compound  space group  case  method  atomic volume [Å3/atom]  expt.
rhombohedral Te  R-3  at 0.5 GPa  r2SCANh  36.3  Te (P3121) at ambient pressure: volume 33.99 Å³/atom (diffraction)